Relaxed structures from a DFT study of Br on S's site in CdS (P63mc)

They can include metastable forms and reference structures, such as a clean host or a free molecule. Learned potentials proposed many of the starting structures, and made any amorphous part.

A periodic cell (BrCd24S23, charge +1), relaxed in r2SCAN+rVV10:
48
Lattice="8.2872 0 -6.7361 -4.1436 7.1769 -6.7361 4.1436 7.1769 6.7361" pbc="T T T"
Cd 4.154 4.768 -10.084
Cd 1.842 8.242 -10.027
S 4.13 4.78 -7.564
S 2.055 8.353 -7.548
S 6.213 8.365 -7.545
Cd 4.129 9.557 -6.758
Cd 2.054 5.949 -6.726
Cd 6.192 5.963 -6.738
Cd 8.292 9.564 -6.719
Cd 6.221 13.134 -6.741
S 4.128 2.424 -4.226
Br 8.294 2.395 -4.219
S -2.073 5.953 -4.223
S 2.079 5.995 -4.198
S 6.192 6.001 -4.208
S 0.039 9.597 -4.21
S 4.151 9.574 -4.231
S 8.286 9.567 -4.194
S 6.23 13.126 -4.211
Cd 0.02 4.787 -3.397
Cd 4.135 4.801 -3.35
Cd 2.107 8.382 -3.369
Cd 6.206 8.396 -3.369
Cd 4.148 11.942 -3.373
Cd 8.297 5.057 -3.287
Cd -1.815 8.236 -3.281
Cd 0.032 11.977 -3.348
S 2.095 1.168 -0.851
S -0.007 4.815 -0.848
S 4.142 4.779 -0.829
S 8.273 4.782 -0.811
S 10.314 8.343 -0.85
S 2.06 8.373 -0.838
S 6.194 8.364 -0.838
S -0.007 11.946 -0.827
S 4.14 11.944 -0.841
Cd -0.012 2.381 -0.33
Cd 4.134 2.4 -0.005
Cd 2.081 5.987 -0.025
Cd 6.196 5.987 0.011
Cd 4.13 9.558 -0.002
Cd 8.254 9.566 -0.028
Cd 2.07 13.127 -0.025
S 2.115 5.988 2.514
S 6.235 5.981 2.538
S 4.15 9.572 2.539
Cd 2.075 8.38 3.339
Cd 6.222 8.369 3.338

A periodic cell (BrCd24S23, charge -1), relaxed in r2SCAN+rVV10:
48
Lattice="8.2872 0 -6.7361 -4.1436 7.1769 -6.7361 4.1436 7.1769 6.7361" pbc="T T T"
Cd 2.538 8.192 -9.948
Cd 5.243 8.043 -9.844
S 4.156 4.789 -7.605
S 6.225 8.435 -7.473
S 1.913 8.423 -7.398
Cd 4.211 2.441 -6.679
Cd 2.114 6.021 -6.728
Cd 6.189 6.033 -6.728
Cd 4.077 9.52 -6.724
Cd 6.229 13.135 -6.721
Cd -0.116 9.566 -6.421
Br 9.007 3.109 -4.836
S -2.083 5.94 -4.3
S 4.489 2.252 -4.173
S 2.229 5.933 -4.191
S 6.144 6.001 -4.179
S 4.058 9.504 -4.169
S 8.298 9.531 -4.191
S 6.092 13.015 -4.225
S -0.239 9.357 -3.945
Cd 0.045 4.889 -3.559
Cd 2.325 1.155 -3.488
Cd 1.956 8.332 -3.366
Cd 6.174 8.411 -3.36
Cd -0.063 11.795 -3.405
Cd 4.042 11.878 -3.355
Cd 8.251 11.959 -3.442
Cd 4.19 4.59 -3.284
Cd 8.327 5.21 -3.298
S 2.151 1.206 -0.962
S -0.036 4.97 -1.024
S 10.363 8.357 -0.857
S 0.005 11.973 -0.861
S 4.115 4.726 -0.757
S 8.276 4.769 -0.839
S 2.134 8.386 -0.803
S 6.287 8.38 -0.804
S 4.174 11.976 -0.817
Cd 0.031 2.488 -0.616
Cd 2.068 13.198 -0.078
Cd 2.053 5.982 0.009
Cd 6.196 5.97 0.002
Cd 0.055 9.589 -0.008
Cd 4.201 9.587 0.01
S 6.143 5.921 2.535
S 2.202 6.162 2.545
S 4.334 9.596 2.554
Cd 2.179 8.524 3.335

A periodic cell (BrCd48S47, charge +1), relaxed in r2SCAN+rVV10:
96
Lattice="0 0 13.4722 12.4308 7.1769 0 0 14.3539 0" pbc="T T T"
Br 0.011 2.393 2.521
S 4.183 2.421 2.508
S 2.118 5.993 2.509
S 6.239 5.997 2.523
S 0.015 9.556 2.52
S 4.155 9.579 2.505
S 8.271 9.605 2.504
S 2.07 13.13 2.503
S 6.211 13.178 2.52
S 10.334 13.175 2.508
S 8.301 16.756 2.512
S 10.38 20.303 2.507
Cd 4.185 4.805 3.386
Cd 0.011 5.067 3.45
Cd 10.125 8.239 3.447
Cd 2.1 8.397 3.359
Cd 6.203 8.385 3.358
Cd 0.013 11.93 3.382
Cd 4.165 11.95 3.352
Cd 8.266 11.988 3.384
Cd 6.256 15.562 3.366
Cd 10.36 15.578 3.366
Cd 8.286 19.127 3.365
Cd 2.336 15.411 3.458
S 4.141 4.78 5.907
S 8.277 4.784 5.896
S 2.071 8.368 5.889
S 6.212 8.374 5.888
S 10.35 8.369 5.932
S 4.139 11.967 5.884
S 8.281 11.963 5.906
S 12.428 11.964 5.931
S 2.074 15.548 5.937
S 6.213 15.549 5.894
S 10.359 15.55 5.896
S 12.425 19.133 5.906
Cd 2.09 5.992 6.747
Cd 6.212 5.986 6.733
Cd 0.003 9.558 6.735
Cd 4.141 9.576 6.719
Cd 8.258 9.58 6.748
Cd 12.426 9.566 6.742
Cd 2.067 13.129 6.746
Cd 6.203 13.159 6.732
Cd 10.335 13.172 6.75
Cd 8.285 16.745 6.735
Cd 10.35 20.304 6.75
Cd 4.166 16.753 6.757
S 0.006 2.394 9.284
S 2.089 5.988 9.275
S 6.226 5.987 9.264
S 0.006 9.566 9.264
S 4.149 9.575 9.251
S 8.283 9.579 9.274
S 2.074 13.147 9.271
S 6.215 13.163 9.262
S 10.358 13.163 9.275
S 8.295 16.749 9.266
S 4.157 16.752 9.28
S 10.365 20.328 9.275
Cd 0.011 4.811 10.069
Cd 4.162 4.794 10.093
Cd 2.082 8.385 10.086
Cd 6.211 8.376 10.085
Cd 10.344 8.367 10.068
Cd 0.002 11.951 10.092
Cd 4.153 11.959 10.087
Cd 8.283 11.973 10.087
Cd 2.096 15.537 10.069
Cd 6.231 15.548 10.093
Cd 10.364 15.557 10.091
Cd 8.287 19.137 10.092
S 0.002 4.822 12.626
S 4.148 4.787 12.629
S 8.277 4.782 12.627
S 2.074 8.379 12.621
S 6.208 8.367 12.621
S 10.323 8.352 12.624
S 0 11.954 12.629
S 4.155 11.96 12.624
S 8.285 11.968 12.625
S 2.104 15.533 12.626
S 6.223 15.549 12.628
S 10.362 15.56 12.627
Cd 12.427 9.567 13.138
Cd 2.095 5.998 13.436
Cd 4.145 9.569 13.445
Cd 8.257 9.584 13.43
Cd 2.077 13.129 13.431
Cd 10.339 13.178 13.437
Cd 8.289 16.748 13.449
Cd 4.169 16.756 13.438
Cd 10.354 20.303 13.436
Cd 6.217 5.984 13.457
Cd 0.004 9.562 13.454
Cd 6.215 13.163 13.452

A periodic cell (BrCd24S23, charge +1), relaxed in HSE06:
48
Lattice="8.2872 0 -6.7361 -4.1436 7.1769 -6.7361 4.1436 7.1769 6.7361" pbc="T T T"
Cd 4.154 4.768 -10.084
Cd 1.842 8.242 -10.027
S 4.13 4.78 -7.564
S 2.055 8.353 -7.548
S 6.213 8.365 -7.545
Cd 4.129 9.557 -6.758
Cd 2.054 5.949 -6.726
Cd 6.192 5.963 -6.738
Cd 8.292 9.564 -6.719
Cd 6.221 13.134 -6.741
S 4.128 2.424 -4.226
Br 8.294 2.395 -4.219
S -2.073 5.953 -4.223
S 2.079 5.995 -4.198
S 6.192 6.001 -4.208
S 0.039 9.597 -4.21
S 4.151 9.574 -4.231
S 8.286 9.567 -4.194
S 6.23 13.126 -4.211
Cd 0.02 4.787 -3.397
Cd 4.135 4.801 -3.35
Cd 2.107 8.382 -3.369
Cd 6.206 8.396 -3.369
Cd 4.148 11.942 -3.373
Cd 8.297 5.057 -3.287
Cd -1.815 8.236 -3.281
Cd 0.032 11.977 -3.348
S 2.095 1.168 -0.851
S -0.007 4.815 -0.848
S 4.142 4.779 -0.829
S 8.273 4.782 -0.811
S 10.314 8.343 -0.85
S 2.06 8.373 -0.838
S 6.194 8.364 -0.838
S -0.007 11.946 -0.827
S 4.14 11.944 -0.841
Cd -0.012 2.381 -0.33
Cd 4.134 2.4 -0.005
Cd 2.081 5.987 -0.025
Cd 6.196 5.987 0.011
Cd 4.13 9.558 -0.002
Cd 8.254 9.566 -0.028
Cd 2.07 13.127 -0.025
S 2.115 5.988 2.514
S 6.235 5.981 2.538
S 4.15 9.572 2.539
Cd 2.075 8.38 3.339
Cd 6.222 8.369 3.338

A periodic cell (BrCd24S23, net moment 1 μB), relaxed in HSE06:
48
Lattice="8.2872 0 -6.7361 -4.1436 7.1769 -6.7361 4.1436 7.1769 6.7361" pbc="T T T"
Cd 4.186 4.789 -10.084
Cd 1.862 8.264 -10.032
S 4.131 4.777 -7.566
S 6.214 8.367 -7.555
S 2.061 8.354 -7.547
Cd 4.131 9.562 -6.762
Cd 2.059 5.953 -6.72
Cd 6.189 5.966 -6.744
Cd 8.289 9.565 -6.723
Cd 6.224 13.135 -6.741
S 4.151 2.445 -4.236
Br 8.325 2.413 -4.216
S -2.049 5.973 -4.23
S 2.102 6.012 -4.196
S 6.221 6.018 -4.217
S 0.068 9.617 -4.216
S 4.179 9.595 -4.236
S 8.31 9.589 -4.199
S 6.261 13.142 -4.215
Cd 2.1 1.216 -3.398
Cd 0.039 4.806 -3.396
Cd 4.168 4.821 -3.356
Cd 2.136 8.403 -3.373
Cd 6.234 8.414 -3.373
Cd 0.056 12 -3.355
Cd 4.179 11.962 -3.372
Cd 8.332 5.087 -3.29
Cd -1.79 8.259 -3.286
S 2.093 1.176 -0.853
S -0.008 4.816 -0.851
S 10.312 8.342 -0.856
S 4.15 4.779 -0.836
S 8.277 4.784 -0.818
S 2.061 8.377 -0.844
S 6.188 8.362 -0.845
S -0.005 11.948 -0.835
S 4.144 11.949 -0.841
Cd -0.02 2.383 -0.323
Cd 4.135 2.399 -0.006
Cd 2.085 5.986 -0.041
Cd 6.2 5.985 0.012
Cd 4.126 9.562 -0.002
Cd 8.248 9.561 -0.034
Cd 2.069 13.133 -0.032
S 2.146 6.009 2.496
S 6.263 6.003 2.538
S 4.171 9.59 2.536
Cd 2.096 8.399 3.335

A periodic cell (BrCd24S23, charge -1), relaxed in HSE06:
48
Lattice="8.2872 0 -6.7361 -4.1436 7.1769 -6.7361 4.1436 7.1769 6.7361" pbc="T T T"
Cd 2.516 8.195 -9.948
Cd 5.259 8.057 -9.845
S 4.154 4.783 -7.596
S 6.207 8.417 -7.452
S 1.928 8.407 -7.38
Cd 4.21 2.428 -6.693
Cd 2.104 6.006 -6.733
Cd 6.19 6.019 -6.723
Cd 4.075 9.523 -6.712
Cd 6.223 13.133 -6.726
Cd -0.118 9.552 -6.453
Br 9.03 3.135 -4.843
S -2.091 5.936 -4.298
S 4.458 2.278 -4.181
S 2.226 5.938 -4.197
S 6.172 6.011 -4.176
S 4.074 9.515 -4.16
S 8.301 9.546 -4.195
S 6.109 13.006 -4.234
S -0.19 9.404 -3.971
Cd 0.044 4.902 -3.555
Cd 2.31 1.149 -3.483
Cd 1.976 8.338 -3.36
Cd 6.186 8.417 -3.359
Cd -0.053 11.823 -3.39
Cd 4.064 11.886 -3.355
Cd 8.255 11.959 -3.435
Cd 4.204 4.619 -3.282
Cd 8.341 5.201 -3.293
S 2.123 1.192 -0.962
S -0.039 4.957 -1.021
S 10.368 8.356 -0.878
S 4.109 4.728 -0.75
S 8.273 4.773 -0.84
S 2.12 8.388 -0.797
S 6.277 8.372 -0.804
S -0.004 11.962 -0.846
S 4.161 11.96 -0.816
Cd 0.024 2.486 -0.602
Cd 2.058 13.187 -0.073
Cd 2.043 5.98 0.007
Cd 6.194 5.961 -0.002
Cd 0.035 9.579 -0.009
Cd 4.191 9.574 0.011
S 6.165 5.917 2.526
S 2.193 6.149 2.538
S 4.323 9.605 2.557
Cd 2.174 8.515 3.319

A periodic cell (BrCd24S23, charge +1), relaxed in DD-RSH-CAM:
48
Lattice="8.2872 0 -6.7361 -4.1436 7.1769 -6.7361 4.1436 7.1769 6.7361" pbc="T T T"
Cd 4.154 4.768 -10.084
Cd 1.842 8.242 -10.027
S 4.13 4.78 -7.564
S 2.055 8.353 -7.548
S 6.213 8.365 -7.545
Cd 4.129 9.557 -6.758
Cd 2.054 5.949 -6.726
Cd 6.192 5.963 -6.738
Cd 8.292 9.564 -6.719
Cd 6.221 13.134 -6.741
S 4.128 2.424 -4.226
Br 8.294 2.395 -4.219
S -2.073 5.953 -4.223
S 2.079 5.995 -4.198
S 6.192 6.001 -4.208
S 0.039 9.597 -4.21
S 4.151 9.574 -4.231
S 8.286 9.567 -4.194
S 6.23 13.126 -4.211
Cd 0.02 4.787 -3.397
Cd 4.135 4.801 -3.35
Cd 2.107 8.382 -3.369
Cd 6.206 8.396 -3.369
Cd 4.148 11.942 -3.373
Cd 8.297 5.057 -3.287
Cd -1.815 8.236 -3.281
Cd 0.032 11.977 -3.348
S 2.095 1.168 -0.851
S -0.007 4.815 -0.848
S 4.142 4.779 -0.829
S 8.273 4.782 -0.811
S 10.314 8.343 -0.85
S 2.06 8.373 -0.838
S 6.194 8.364 -0.838
S -0.007 11.946 -0.827
S 4.14 11.944 -0.841
Cd -0.012 2.381 -0.33
Cd 4.134 2.4 -0.005
Cd 2.081 5.987 -0.025
Cd 6.196 5.987 0.011
Cd 4.13 9.558 -0.002
Cd 8.254 9.566 -0.028
Cd 2.07 13.127 -0.025
S 2.115 5.988 2.514
S 6.235 5.981 2.538
S 4.15 9.572 2.539
Cd 2.075 8.38 3.339
Cd 6.222 8.369 3.338

A periodic cell (BrCd24S23, charge -1), relaxed in DD-RSH-CAM:
48
Lattice="8.2872 0 -6.7361 -4.1436 7.1769 -6.7361 4.1436 7.1769 6.7361" pbc="T T T"
Cd 2.547 8.266 -9.961
Cd 5.294 8.137 -9.87
S 4.137 4.765 -7.59
S 1.906 8.387 -7.397
S 6.192 8.394 -7.448
Cd 4.187 2.405 -6.682
Cd 2.087 5.986 -6.73
Cd 6.173 5.992 -6.713
Cd 4.05 9.49 -6.7
Cd 6.206 13.118 -6.713
Cd -0.136 9.53 -6.458
Br 9.118 3.168 -4.91
S -2.086 5.984 -4.286
S 4.467 2.287 -4.173
S 2.236 5.961 -4.191
S 6.197 5.997 -4.163
S 8.301 9.568 -4.198
S 6.13 13.063 -4.212
S 4.091 9.528 -4.148
S -0.191 9.404 -3.961
Cd 0.051 4.926 -3.561
Cd 2.312 1.165 -3.486
Cd 1.986 8.359 -3.356
Cd 6.204 8.412 -3.358
Cd -0.027 11.836 -3.405
Cd 8.272 11.983 -3.429
Cd 4.212 4.636 -3.291
Cd 8.377 5.165 -3.285
Cd 4.096 11.909 -3.344
S 2.113 1.169 -0.965
S -0.061 4.942 -1.033
S 10.336 8.338 -0.876
S -0.022 11.953 -0.857
S 4.097 4.708 -0.757
S 8.267 4.74 -0.83
S 2.099 8.362 -0.793
S 6.26 8.354 -0.8
S 4.145 11.943 -0.802
Cd -0.001 2.461 -0.62
Cd 2.039 13.165 -0.062
Cd 2.025 5.949 0.014
Cd 6.18 5.936 -0.006
Cd 4.172 9.547 0.013
Cd 0.012 9.566 -0.022
S 6.187 5.932 2.526
S 2.216 6.175 2.546
S 4.326 9.624 2.559
Cd 2.172 8.541 3.315

A periodic cell (BrCd24S23, net moment 1 μB), relaxed in DD-RSH-CAM:
48
Lattice="8.2872 0 -6.7361 -4.1436 7.1769 -6.7361 4.1436 7.1769 6.7361" pbc="T T T"
Cd 4.186 4.789 -10.084
Cd 1.862 8.264 -10.032
S 4.131 4.777 -7.566
S 6.214 8.367 -7.555
S 2.061 8.354 -7.547
Cd 4.131 9.562 -6.762
Cd 2.059 5.953 -6.72
Cd 6.189 5.966 -6.744
Cd 8.289 9.565 -6.723
Cd 6.224 13.135 -6.741
S 4.151 2.445 -4.236
Br 8.325 2.413 -4.216
S -2.049 5.973 -4.23
S 2.102 6.012 -4.196
S 6.221 6.018 -4.217
S 0.068 9.617 -4.216
S 4.179 9.595 -4.236
S 8.31 9.589 -4.199
S 6.261 13.142 -4.215
Cd 2.1 1.216 -3.398
Cd 0.039 4.806 -3.396
Cd 4.168 4.821 -3.356
Cd 2.136 8.403 -3.373
Cd 6.234 8.414 -3.373
Cd 0.056 12 -3.355
Cd 4.179 11.962 -3.372
Cd 8.332 5.087 -3.29
Cd -1.79 8.259 -3.286
S 2.093 1.176 -0.853
S -0.008 4.816 -0.851
S 10.312 8.342 -0.856
S 4.15 4.779 -0.836
S 8.277 4.784 -0.818
S 2.061 8.377 -0.844
S 6.188 8.362 -0.845
S -0.005 11.948 -0.835
S 4.144 11.949 -0.841
Cd -0.02 2.383 -0.323
Cd 4.135 2.399 -0.006
Cd 2.085 5.986 -0.041
Cd 6.2 5.985 0.012
Cd 4.126 9.562 -0.002
Cd 8.248 9.561 -0.034
Cd 2.069 13.133 -0.032
S 2.146 6.009 2.496
S 6.263 6.003 2.538
S 4.171 9.59 2.536
Cd 2.096 8.399 3.335
